Calculated properties

When Ga3Al5N7As (R3m) is calculated with MACE-MPA-0 (machine-learned potential), the V/N is 12.2 Å3/atom.

When Rb2SnSeTe (P21/m) is calculated with r²SCAN, the V/N is 43.1 Å3/atom.

We ran r2SCAN+rVV10 on MnNi₂V (I4/mmm, tetragonal) (remark: doubtful) and found that its V/N is 11.5 Å3/atom.

We ran r2SCAN+D3(BJ) on C8H8OS2 (P-1) (+0.5% biaxial strain in the (001) plane) and found that its V/N is 10.3 Å3/atom. Experimentally, unstrained C8H8OS2 (P-1) has a volume of 10.56 Å³/atom (123 K, diffraction).

When AgAlTe₂ (I-42d, tetragonal) is calculated with HSE06, the V/N is 30.8 Å3/atom. In the lab, AgAlTe2 (I-42d) shows a volume of 29.31 Å³/atom (diffraction).

We ran SevenNet-0 (machine-learned potential) on IrRu₇W₂ (P3m1, trigonal) and found that its V/N is 14.6 Å3/atom.

We ran GGA-PBEsol on Ag₂BaSiZn (Imm2, orthorhombic) and found that its V/N is 21.8 Å3/atom.

We ran GGA-PBEsol on PPbZr₂ (P6₃/mmc, hexagonal) ((10-10) in-plane biaxial strain of -1.5%) and found that its V/N is 21.0 Å3/atom.

We ran HSE06 on O₄Pb₃ (Pbam, orthorhombic) (uniaxially strained by +1% along [100]) and found that its V/N is 17.6 Å3/atom. In the lab, unstrained O4Pb3 (P42/mbc) shows a volume of 18.20 Å³/atom (293 K, diffraction).

When Ge₂Pd₅Sr (Immm, orthorhombic) ((001) in-plane biaxial strain of +1.2%) is calculated with PET-OMat-S (machine-learned potential), the V/N is 18.6 Å3/atom.

We ran GGA-PBEsol on In5As2Sb3 (R3m) and found that its V/N is 32.1 Å3/atom.

We ran r²SCAN on PdSeTe₃W (P3m1, trigonal) (remark: doubtful: it relaxed to a cell whose proportions differ from the given one's by over 8%) and found that its V/N is 26.3 Å3/atom.

When Lu2NbVO8 (I-4m2) is calculated with r²SCAN, the V/N is 13.5 Å3/atom.

When Cu₃Ni₃Sn₂ (Pmmm, orthorhombic) is calculated with HSE06, the V/N is 13.3 Å3/atom.

When BaCrFeO₈P₂ (R3, rhombohedral) is calculated with GGA-PBEsol, the V/N is 11.9 Å3/atom.

We ran revTPSS on Cd2Zn3Te5 (I-4m2) and found that its V/N is 30.7 Å3/atom.

When AlCoPtTi (F-43m, cubic) is calculated with r2SCAN+rVV10, the V/N is 13.9 Å3/atom.

When La₃RhS₂ (I4/mmm, tetragonal) is calculated with PET-OMat-S (machine-learned potential), the V/N is 25.9 Å3/atom.

When Al₆P₇Sb (R3m, rhombohedral) is calculated with GGA-PBEsol, the V/N is 21.6 Å3/atom.

When Ag₆GeO₈S (I4₁/amd, tetragonal) is calculated with MACE-MPA-0 (machine-learned potential), the V/N is 14.7 Å3/atom. In experiments on Ag6GeO8S (I41/amd), the volume is 14.42 Å³/atom (diffraction).

We ran B3LYP on LiTaO3 (Pm-3m) and found that its V/N is 12.3 Å3/atom. In experiments on LiTaO3 (R3c), the volume is 10.56 Å³/atom (diffraction).

When Mo5Ru (C2/m) is calculated with GGA-PBEsol, the V/N is 15.2 Å3/atom.

We ran GGA-PBEsol on CoGe₂Pt₂Ti (P-6m2, hexagonal) (at p = 3 GPa) and found that its V/N is 14.0 Å3/atom.

We ran GGA-PBEsol on AlNi₄U (F-43m, cubic) and found that its V/N is 13.1 Å3/atom.

We ran GGA-PBEsol on AgAlCd₂S₄ (I-42m, tetragonal) and found that its V/N is 22.7 Å3/atom.

We ran TM on Pb₄SSe₃ (Cmmm, orthorhombic) and found that its V/N is 28.2 Å3/atom.

We ran HSE06+D3 on C₁₆H₂₄Cl₂N₂O₄ (P-1, triclinic) and found that its V/N is 8.7 Å3/atom. Experiment gives C16H24Cl2N2O4 (P-1) a volume of 8.71 Å³/atom (100 K, diffraction).

When KNbO3 (Pm-3m) (+2% uniaxial strain along [001]) is calculated with vdW-DF-C09, the V/N is 12.9 Å3/atom. Experimentally, unstrained KNbO3 (P4mm) has a volume of 12.98 Å³/atom (diffraction).

When HfZr3Ti3In (P3m1) is calculated with SOGGA, the V/N is 19.8 Å3/atom.

We ran r²SCAN on Cd2HfTiO6 (R3) (-3% uniaxial strain along [0001]) and found that its V/N is 12.3 Å3/atom.

We ran HSE06 on Fe₃NiPt₂ (P3m1, trigonal) and found that its V/N is 13.5 Å3/atom.

When Br₆NaRh (R-3, rhombohedral) is calculated with r²SCAN, the V/N is 27.5 Å3/atom.